Simulation summary

At the DFT (r2SCAN) level, cesium [Im-3m] shows a bulk modulus of 2 GPa. As measured, it has a bulk modulus of 2.1 GPa (corrected to 0 K and for zero-point phonon effects).

At the r²SCAN+rVV10 level, lanthanum calcium oxyborate [Cm] shows a bulk modulus of 106 GPa.

At the DFT (PBE) level, rock salt rubidium fluoride shows a bulk modulus of 25 GPa. Measurements on RbF (Fm-3m) find a bulk modulus of 27.33 GPa (rock salt, single crystal, from stiffness constants).

At the r²SCAN+D3 level, L12 ZrRh3 shows a bulk modulus of 239 GPa.

According to HSE06+D3, monticellite (CaMgSiO4) [Pnma] has a bulk modulus of 116 GPa. Experimentally, it has a bulk modulus of 113 GPa (monticellite, single crystal, pressure derivative assumed 4, static compression XRD).

According to r²SCAN+rVV10, pyrochlore Y2Ti2O7 [Fd-3m] has a bulk modulus of 208 GPa. In the lab, it shows a bulk modulus of 204 GPa (high-pressure X-ray diffraction).

According to B3LYP, h-holmium manganite has a bulk modulus of 165 GPa.

According to r²SCAN+U, Reuss's bound at 300 K, manganese orthosilicate [Pnma] has a bulk modulus of 121 GPa. Experimentally, it has a bulk modulus of 128.8 GPa (olivine, single crystal, 298 K, adiabatic, Hill average of single-crystal constants, resonance).